Computed values

rhombohedral Cd₄PbS₃Te₂ (R3m), on the lattice of Cd4HgS3Te2 / HISS+SOC / calculated band gap 1.10 eV
cubic Mg₃ZnO₄ (Pm3̄m), at 10 GPa / HSEsol / calculated band gap 4.42 eV
monoclinic MgCd₂HgS₂Se₂ (Pm) / HSEsol+SOC / calculated band gap 1.55 eV
hexagonal ZnTe (P6₄22) / r²SCAN+rVV10 / calculated band gap 0.97 eV; vs experimental value: ZnTe (F-43m): band gap 2.26 eV (298 K)
cubic SnGe₅N₈ (F4̄3m), -0.8% biaxial strain in the (001) plane / BEEF-vdW / calculated band gap 1.38 eV
orthorhombic Sc₂S₃ (Fddd) / LDA / calculated band gap 0.86 eV; vs experimental value: band gap 2.8 eV
tetragonal LaMo₂Ge₂C (P4/mmm) / HSE12s / calculated band gap 0.00 eV
h-MgO (P6₃/mmc), -1.5% biaxial strain in the (11-20) plane / HSE06 / calculated band gap 5.15 eV; vs experimental value: unstrained MgO (magnesia, Fm-3m): band gap 7.8 eV
rhombohedral Te₂P₂Se (R3̄m), on the lattice of Te2As2Se / HSE06+D3 / calculated band gap 0.40 eV
trigonal HfSeS (P3̄m1), 4 + 4 superlattice / LDA / calculated band gap 0.20 eV
Mg3Hg2Se3Te2 (Cm) / evGW0@r²SCAN / calculated band gap 1.49 eV
tetragonal In₃Al₂P₅ (I4̄m2) / B3PW91 / calculated band gap 2.42 eV; vs experimental value: In3Al2P5 (alloy, P63mc): band gap 2.23 eV (nanostructure, 300 K, photoluminescence)